[r2SCAN+rVV10] In3GaSe3S [P3m1], +1.2% biaxial strain in the (0001) plane: calculated smallest direct gap = 0.656 eV
[GGA-PBE] lanthanum tantalate [C2/c]: shear modulus (Hill average) = 50.23 GPa, Young's modulus (Hill average) = 131.9 GPa, Poisson's ratio (Hill average) = 0.313, longitudinal speed of sound in a polycrystal = 4.952 km/s, transverse speed of sound in a polycrystal = 2.582 km/s
[GGA-PBEsol] ordered InP0.5As0.5 [P-4m2], -2% uniaxial strain along [001]: calculated band gap = 0.0 eV
[PET-OMAD-S (machine-learned potential)] Sn5SiGe6 [P31m]: volume = 27 Å³/atom
[PET-OMat-S (machine-learned potential)] rock-salt LiBr [Fm-3m]: volume = 21 Å³/atom; vs experimental value: volume 20.81 Å³/atom (diffraction)
[GGA-PBEsol] HfSiC2 [Cm]: calculated band gap = 0.8 eV
[LDA] Ge4SSe3 [Pm], +1% uniaxial strain along [001]: mean electron effective mass = 0.23 m_e
[MACE-MPA-0 (machine-learned potential)] NbWCo6 [P-6m2]: bulk modulus = 249 GPa
[PET-OMat-S (machine-learned potential)] NbAs [I41md]: lowest optical phonon at the zone centre (negative if imaginary) = 144.4 cm⁻¹
[GGA-PBEsol] Sn3SiO8 [Immm]: mean electron effective mass = 0.22 m_e
[rVV10] Al2NBr [P-6m2], on the lattice of Ga2NBr: density of states within about 0.2 eV of the Fermi level = 0.055 states/eV per atom
[GGA-PBEsol] molybdenum mononitride [P6_3/mmc], +1.5% shear strain between [11-20] and [1-100]: density of states within about 0.2 eV of the Fermi level = 0.384 states/eV per atom, energy relative to the unstrained cell = 1.549 meV/atom, shear stress = 3.207 GPa
[MACE-MPA-0 (machine-learned potential)] Li2H2SeO5 [P2_1], -0.8% uniaxial strain along [001]: energy relative to the unstrained cell = 0.098 meV/atom, uniaxial stress, positive in tension = -0.318 GPa
[GGA-PBE] Mn3ZnN [Pm-3m], -3% biaxial strain in the (001) plane: density of states within about 0.2 eV of the Fermi level = 0.793 states/eV per atom, spin polarisation near the Fermi level = -15.75 %, largest spin moment on one atom = 1.429 μB; vs experimental value: unstrained Mn3ZnN (cubic, Pm-3m): ordered moment 1 μB (for Mn, 4.2 K, Mn II site)
[GGA-PBE] Sr2TiHfO6 [Amm2], -2% biaxial strain in the (001) plane: lattice constant a = 7.841 Å, lattice constant b = 5.650 Å, lattice constant c = 5.910 Å, density = 6.312 g/cm³, mean distance to the nearest neighbour = 2.073 Å, shortest distance from Sr to its first shell of neighbours = 2.660 Å
[r²SCAN] ordered CdSe0.75Te0.25 [P3m1], +3% uniaxial strain along [0001], other dimensions held: mean distance to the nearest neighbour = 2.712 Å, shortest distance from Se to its first shell of neighbours = 2.691 Å, longest distance from Se to its first shell of neighbours = 2.703 Å
[GFN1-xTB (tight binding)] Si5C3Ge2 [Cm], +3.6% uniaxial strain along [001], other dimensions held (remark: doubtful: this method may have relaxed the cell to another structure than the given one): density of states within about 0.2 eV of the Fermi level = 0.260 states/eV per atom, energy relative to the unstrained cell = 10.65 meV/atom, uniaxial stress, positive in tension = 6.088 GPa
[LAK] Ga3Al2InN6 [P31m]: hole mass (harmonic mean over directions) = 0.553 m_e
[LDA] Y2Sc3N5 [Immm]: calculated band gap = 0.0 eV
[PET-OMAD-S (machine-learned potential)] A15 triniobium aluminide: bulk modulus = 139 GPa; vs experimental value: bulk modulus 177 GPa (powder)
[r²SCAN] Cu [Fm-3m]: density of states within about 0.2 eV of the Fermi level = 0.283 states/eV per atom, mean Fermi velocity = 11.51 10⁵ m/s, shear modulus (Hill average) = 57.33 GPa, Young's modulus (Hill average) = 153.8 GPa, elastic constant C11 = 200.1 GPa, elastic constant C12 = 142.5 GPa; vs experimental value: shear modulus 48.3 GPa (fcc), Young's modulus 130 GPa (fcc), C11 168.3 GPa (single crystal, 298 K), C12 121.4 GPa (fcc)
[MACE-MPA-0 (machine-learned potential)] MnFePtNi [Cmmm]: formation energy = -0.1 eV/atom
[GGA-PBEsol] Li2AgSb [Fm-3m] (remark: doubtful: differences from other cells or methods may come from unequal k-meshes, smearings or other settings): lowest optical phonon at the zone centre (negative if imaginary) = 64.71 cm⁻¹
[GGA-PBEsol] BiAlPAs [Cc]: volume = 24 Å³/atom